First-principles data

r2SCAN gives tetragonal CuRu2Ti3 (P4/mmm) (+0.8% uniaxial strain along [001]) a V/N of 14.5 Å³ per atom.
PBEsol predicts that monoclinic Sn2TiNbSe8 (C2/m) has a formation energy per atom of -0.61 eV atom⁻¹.
r2SCAN gives trigonal In3Pd2Ni (P3m1) a V/N of 18.5 Å³ per atom.
r2SCAN predicts that orthorhombic ordered IrRh2Al1.5Ga1.5 (Pmmm) has a calculated energy band gap of 0.00 eV.
PBEsol gives Ca2AgHgAs2 (P-6m2) a formation energy per atom of -0.64 eV atom⁻¹.
PBEsol predicts that orthorhombic CuAgIr4 (Amm2) has a near-Fermi-level density of states (DOS, window half-width ≈ 0.2 eV) of 1.228 states/eV per atom, a Hill shear modulus of 96.06 GPa, a Hill Young's modulus EH of 258.6 GPa, a Poisson's ratio (Hill) of 0.346, a longitudinal sound speed in the polycrystalline material of 4.696 km/s and a transverse sound velocity vt of the polycrystalline aggregate of 2.280 km/s.
PBEsol gives trigonal CoRh5 (P-3m1) (-0.5% biaxial strain in the (0001) plane) a V/N of 13.0 Å³ per atom.
SOGGA11 predicts that orthorhombic Hg2MgS2Se (Cmc2_1) has a formation energy per atom of -0.54 eV atom⁻¹.
Measurements on C28H24N2O4S4 (P-1) at ambient pressure find a volume of 10.78 Å³/atom (296 K, diffraction). r2SCAN+D3(BJ) predicts that triclinic C28H24N2O4S4 (P-1) (at 1 GPa) has a V/N of 9.5 Å³ per atom.
When CdTe (zincblende, F-43m) is measured, the electron mass is 0.1 m_e (300 K). HSE06 predicts that tetragonal cadmium telluride (P4_2/mnm) has a me* of 0.11 m₀.
HSE06 gives tetragonal SnNi4Sb (P4mm) a lowest optical phonon frequency at Γ (imaginary shown as negative) of 74.60 cm^-1.
MACE-MPA-0 (machine-learned potential) gives trigonal Ca3In3Si2TaO14 (P321) a V/N of 14.2 Å³ per atom.
PBEsol+D3 predicts that cubic krypton (Fm-3m) (at 1.5 GPa) has a V/N of 35.7 Å³ per atom.
r2SCAN gives tetragonal Cd4HfSc3 (P4/mmm) a formation energy per atom of -0.24 eV atom⁻¹.
PBEsol+DMFT predicts that Sr8RuPtO12 (R-3) has a long-time d-shell moment in the paramagnet (maximum over sites) of 1.723 μB and a maximum equal-time d-shell moment of 2.072 μB.
MS2 gives pyrite-type GeN2 (Pa-3) (+1% biaxial strain in the (001) plane) a me* of 0.51 m₀.